## BiNb2Ge2Sb (space group No. 99), +0.8% biaxial strain in the (100) plane
PET-MAD-S 1.6 (machine-learned potential) results
volume: 20 Å³/atom

## Pt3Hg (space group No. 221)
r2SCAN results
volume: 16 Å³/atom

## tetragonal Mo2N, +2% biaxial strain in the (001) plane
MACE-MPA-0 (machine-learned potential) results
volume: 12 Å³/atom
experiment: unstrained Mo2N (I41/amd): volume 11.76 Å³/atom (diffraction)

## CuTaO3 (space group No. 167)
PBEsol results
volume: 11 Å³/atom

## W3Mo3Co7 (space group No. 160), +3% uniaxial strain along [0001]
EAM (force field) results
volume: 14 Å³/atom

## Ge4WSnO8 (space group No. 10)
PBE results
volume: 15 Å³/atom

## BaAl2HfO6 (space group No. 123)
MACE-MPA-0 (machine-learned potential) results
volume: 11 Å³/atom

## Y3InAlN5 (space group No. 8)
r2SCAN results
volume: 14 Å³/atom